When ScB<sub>4</sub>N<sub>5</sub> [I-4m2] is calculated with SG4, the calculated E<sub>g</sub> is 0.00 eV.

We ran N12 on Na2BaSrP2 [P-4m2] and found that its direction-averaged hole mass m<sub>h</sub> (harmonic mean) is 1.197 m0, its Voigt–Reuss–Hill shear modulus is 14.31 GPa, its Young's modulus E in the Hill approximation is 37.41 GPa, its elastic stiffness c11 is 52.05 GPa and its elastic stiffness c12 is 28.45 GPa.

When ZnIrCu<sub>2</sub> [P4/mmm] is calculated with PET-OMAD-S (machine-learned potential), the average volume per atom is 12.4 Å3/atom.

We ran CHGNet 0.3.0 (machine-learned potential) on AlAsO<sub>4</sub> [P2/c] and found that its lowest q = 0 optical phonon frequency ν<sub>opt</sub> (minus sign if imaginary) is 181.1 cm-1.

We ran Hartree-Fock on BN [F-43m] (+2.4% uniaxial strain along [001], other dimensions held) and found that its calculated E<sub>g</sub> is 13.43 eV. Measurements on unstrained BN (cubic, F-43m) find a band gap of 6.0 eV (uncertainty 0.5 eV, X-ray emission spectra).

When La2PtCu [Amm2] (-1.2% biaxial strain in the (100) plane) is calculated with LAK, the mean density of states in a window of roughly ±0.2 eV centred on E<sub>F</sub> is 0.872 states/eV per atom and the average v<sub>F</sub> is 3.929 10⁵ m/s.

We ran PBEsol+DMFT on ZnNiRhHf [I-4m2] and found that its maximum PM-phase persistent d-shell moment is 0.031 Bohr magnetons, its max. instantaneous d moment is 1.158 Bohr magnetons and its quasiparticle mass enhancement is 1.087.

When Ga<sub>2</sub>MgSe<sub>4</sub> [Fd-3m] is calculated with SCAN, the calculated E<sub>g</sub> is 1.09 eV. As measured, Ga2MgSe4 (defect chalcopyrite-like, tetragonal, I-4) has a band gap of 2.96 eV (powder, 300 K, UV-Vis-NIR diffuse reflectance).